Within GGA-PBEsol, ordered MgSiP₀.₅SbAs₀.₅ (C2) is found to have an atomic volume of 25.6 Å³/atom.

Mn1 Rh1 Te1 (F4̄3m) was studied in optB88-vdW, where its atomic volume equals 19.9 Å³/atom.

Within vdW-DF3-opt1, ordered Hf₀.₇₅Ti₀.₂₅N (Cmmm) is found to have an atomic volume of 11.0 Å³/atom.

Within PET-OMAD-S+D3(BJ) (machine-learned potential), KAlTe2 (I4/mcm) is found to have an atomic volume of 28.7 Å³/atom.

SnTe2 (Fdd2) was studied in GGA-PBEsol, where its atomic volume equals 40.3 Å³/atom.

Cr1 Li1 Se2 (R3m) was studied in HSE12s, where its atomic volume equals 20.1 Å³/atom.

Mg1 S6 Sr5 (C2/m) was studied in PET-OMat-S (machine-learned potential), where its atomic volume equals 26.2 Å³/atom.

Within r²SCAN, Na1 O1 Rb5 S1 Te1 (P4mm) is found to have an atomic volume of 42.2 Å³/atom.

Within LDA, Sn1 Te4 Zn3 (I4̄2m) is found to have an atomic volume of 30.9 Å³/atom.

Within LDA, Cs3NaAu2AsP (Pm) is found to have an atomic volume of 33.9 Å³/atom.

Cs2K3ClI4 (Immm) was studied in MACE-MPA-0 (machine-learned potential), where its atomic volume equals 48.7 Å³/atom.

Within r²SCAN, As3 Bi1 In4 (P4̄3m) is found to have an atomic volume of 30.8 Å³/atom.

Bi2 Pd1 Sn1 (Cmmm) was studied in optB88-vdW, where its atomic volume equals 28.0 Å³/atom.

ScCuAl2 (P4/mmm) was studied in HSE, where its atomic volume equals 16.5 Å³/atom.

Within HSE06+D3, KH2I (P21/m) is found to have an atomic volume of 28.8 Å³/atom.

Within PET-OMat-S (machine-learned potential), Hg2GeSiAs4 (I-4) (-1% uniaxial strain along [001]) is found to have an atomic volume of 25.8 Å³/atom.

Within HSEsol, Co1 Pt4 (I4/m) is found to have an atomic volume of 14.4 Å³/atom.

Cu4 Mg1 S3 Te2 (R3m) was studied in LDA, where its atomic volume equals 20.3 Å³/atom.

Within GGA-PBEsol, Al4CO4 (Cmc21) (+1% uniaxial strain along [010]) is found to have an atomic volume of 12.5 Å³/atom. In experiments on unstrained Al4CO4 (Cmc21), the volume is 12.46 Å³/atom (diffraction).

Within PET-OMat-S (machine-learned potential), ordered Sr₀.₅Ca₀.₅Mn₂Ge₂ (Cmmm) is found to have an atomic volume of 18.2 Å³/atom.

bismuthinite (Bi₂S₃) (Pnma) was studied in r²SCAN+D3(BJ), where its atomic volume equals 25.0 Å³/atom. Measurements on Bi2S3 (Pnma) find a volume of 25.11 Å³/atom (diffraction).

Within HSE, Hg1 Se2 Te1 Zn2 (Cm) is found to have an atomic volume of 27.0 Å³/atom.

Within GGA-PBEsol, Mo1 Si4 Ta1 Ti2 (Pmm2) is found to have an atomic volume of 14.8 Å³/atom.

Within SevenNet-0 (machine-learned potential), As3 Ga6 P2 Sb1 (P4̄m2) (ε_biax = +3% in the (001) plane) is found to have an atomic volume of 24.2 Å³/atom.